crystal; space group; functional; remark; result; experiment
LiVCl3; P63/mmc; r2SCAN+U+rVV10; -; "highest magnetic moment on any atom 2.47 μ_B; Js 0.00 T; energy advantage of parallel spin alignment over the best alternative arrangement -79 meV per magnetic atom"; -
Ag2 Mn1 O2; #166; DFT (r2SCAN); -; "highest magnetic moment on any atom 3.00 μ_B; Js 0.00 T; Fermi-level spin polarization magnitude 0.0 %; energy advantage of parallel spin alignment over the best alternative arrangement -47 meV per magnetic atom"; -
Na5Cr3O8; C2; r2SCAN+U; -; "highest magnetic moment on any atom 2.42 μ_B; Js 0.49 T; energy advantage of parallel spin alignment over the best alternative arrangement 12 meV per magnetic atom"; -
CoF2; C2/m; r2SCAN+U; -; "highest magnetic moment on any atom 2.65 μ_B; Js 0.00 T; energy advantage of parallel spin alignment over the best alternative arrangement -11.8 meV per magnetic atom"; CoF2 (rutile, P42/mnm): ordered moment 2.57 μB (powder, for Co, neutron diffraction)
Hf5 O13 V2; #12; DFT-PBE; -; "highest magnetic moment on any atom 1.39 μ_B; Js 0.00 T; energy advantage of parallel spin alignment over the best alternative arrangement -14 meV per magnetic atom"; -
Ag1 Cl6 Pd1 Rb2; #225; r2SCAN+rVV10; the magnetic order is undecided; "highest magnetic moment on any atom 0.35 μ_B; Js 0.03 T; Fermi-level spin polarization magnitude 6 %; energy advantage of parallel spin alignment over the best alternative arrangement -10 meV per magnetic atom"; -
Cr5 S8 V1; #216; DFT (r2SCAN); -; "highest magnetic moment on any atom 3.36 μ_B; Js 0.87 T; energy advantage of parallel spin alignment over the best alternative arrangement 52 meV per magnetic atom"; -
MnFeO3(OH); P21; r2SCAN+U; -; "highest magnetic moment on any atom 3.90 μ_B; Js 0.00 T; energy advantage of parallel spin alignment over the best alternative arrangement -50 meV per magnetic atom"; -
Li2 Mn1 O2; #24; DFT (r2SCAN); -; "highest magnetic moment on any atom 3.75 μ_B; Js 0.00 T; energy advantage of parallel spin alignment over the best alternative arrangement -276.7 meV per magnetic atom"; -
Fe1 Mn1 O6 Y2; #11; r2SCAN+U; -; "highest magnetic moment on any atom 3.91 μ_B; Js 0.00 T; energy advantage of parallel spin alignment over the best alternative arrangement -95 meV per magnetic atom"; -
Br2 F1 Ti1; #131; r2SCAN+rVV10; the magnetic order is undecided; "highest magnetic moment on any atom 0.68 μ_B; Js 0.13 T; energy advantage of parallel spin alignment over the best alternative arrangement 0.0 meV per magnetic atom"; -
Mn2 Ni1 O6 V1; #1; r2SCAN+U; -; "highest magnetic moment on any atom 3.35 μ_B; Js 0.81 T; energy advantage of parallel spin alignment over the best alternative arrangement -22 meV per magnetic atom"; -
Cu1 F6 Ni1; #148; r2SCAN+U; -; "highest magnetic moment on any atom 2.17 μ_B; Js 0.13 T"; -
Ag1 F8 W1; #4; r2SCAN+U; -; "highest magnetic moment on any atom 0.46 μ_B; Js 0.00 T; energy advantage of parallel spin alignment over the best alternative arrangement -67 meV per magnetic atom"; -
Sb3 Sc5; #193; DFT-PBEsol; the magnetic order is undecided; "highest magnetic moment on any atom 0.12 μ_B; Js 0.03 T; Fermi-level spin polarization magnitude 2 %; energy advantage of parallel spin alignment over the best alternative arrangement 1 meV per magnetic atom"; -
Co3 Cr1 Na1 S5; #160; DFT (r2SCAN); -; "highest magnetic moment on any atom 2.78 μ_B; Js 0.00 T; energy advantage of parallel spin alignment over the best alternative arrangement -127 meV per magnetic atom"; -
RbTiSe2; R-3m; DFT (r2SCAN); -; "highest magnetic moment on any atom 0.86 μ_B; Js 0.00 T; Fermi-level spin polarization magnitude 0.0 %; energy advantage of parallel spin alignment over the best alternative arrangement -14 meV per magnetic atom"; -
Fe2 O5 Ra2; #139; DFT (r2SCAN); -; "highest magnetic moment on any atom 3.54 μ_B; Js 0.00 T; energy advantage of parallel spin alignment over the best alternative arrangement -307.1 meV per magnetic atom"; -
ZrMn2N; P4/mmm; r2SCAN+rVV10; -; "highest magnetic moment on any atom 3.67 μ_B; Js 0.13 T; Fermi-level spin polarization magnitude 23 %; energy advantage of parallel spin alignment over the best alternative arrangement -183.8 meV per magnetic atom"; -
Fe1 Ni1 S4; #14; DFT (r2SCAN); -; "highest magnetic moment on any atom 1.23 μ_B; Js 0.00 T; energy advantage of parallel spin alignment over the best alternative arrangement -60 meV per magnetic atom"; -
Cl2 V1; #51; r2SCAN+U; -; "highest magnetic moment on any atom 2.39 μ_B; Js 0.00 T; energy advantage of parallel spin alignment over the best alternative arrangement -133 meV per magnetic atom"; -
Cu1 F3; #148; r2SCAN+rVV10; the magnetic order is undecided; "highest magnetic moment on any atom 1.20 μ_B; Js 0.49 T; energy advantage of parallel spin alignment over the best alternative arrangement 0.0 meV per magnetic atom"; -
Cl7 Fe2 Na1; #15; r2SCAN+U+rVV10; -; "highest magnetic moment on any atom 3.99 μ_B; Js 0.00 T; energy advantage of parallel spin alignment over the best alternative arrangement -97 meV per magnetic atom"; -
Co2F7; P-1; DFT (r2SCAN); the magnetic order is undecided; "highest magnetic moment on any atom 2.85 μ_B; Js 0.00 T; energy advantage of parallel spin alignment over the best alternative arrangement 0.0 meV per magnetic atom"; -
Fe1 Nb4 Si1; #124; DFT (r2SCAN); -; "highest magnetic moment on any atom 1.86 μ_B; Js 0.00 T; Fermi-level spin polarization magnitude 0.0 %; energy advantage of parallel spin alignment over the best alternative arrangement -19 meV per magnetic atom"; -
Cs1 Cu3 O12 Si4; #12; DFT (r2SCAN); the magnetic order is undecided; "highest magnetic moment on any atom 0.83 μ_B; Js 0.18 T; Fermi-level spin polarization magnitude 100 %; energy advantage of parallel spin alignment over the best alternative arrangement 0.0 meV per magnetic atom"; -
Cr1 F6 Na1 V1; #102; DFT (r2SCAN); -; "highest magnetic moment on any atom 2.44 μ_B; Js 0.00 T; energy advantage of parallel spin alignment over the best alternative arrangement -3 meV per magnetic atom"; -
Eu1 O3 Sc1; #161; DFT (r2SCAN); -; "highest magnetic moment on any atom 5.96 μ_B; Js 1.07 T; energy advantage of parallel spin alignment over the best alternative arrangement 5 meV per magnetic atom"; -
MgNiTi2O6; R-3; r2SCAN+U; the magnetic order is undecided; "highest magnetic moment on any atom 1.69 μ_B; Js 0.23 T; energy advantage of parallel spin alignment over the best alternative arrangement 0.0 meV per magnetic atom"; -
Ba2 Mn1 O6 Ti1; #160; r2SCAN+U; -; "highest magnetic moment on any atom 2.61 μ_B; Js 0.00 T; energy advantage of parallel spin alignment over the best alternative arrangement -18 meV per magnetic atom"; -
C1 Cr3 F3 O1; #44; r2SCAN+rVV10; the magnetic order is undecided; "highest magnetic moment on any atom 2.53 μ_B; Js 0.41 T; energy advantage of parallel spin alignment over the best alternative arrangement -140 meV per magnetic atom"; -
B1 F5 Mn1; #36; r2SCAN+U+rVV10; -; "highest magnetic moment on any atom 4.17 μ_B; Js 0.00 T; energy advantage of parallel spin alignment over the best alternative arrangement -4 meV per magnetic atom"; -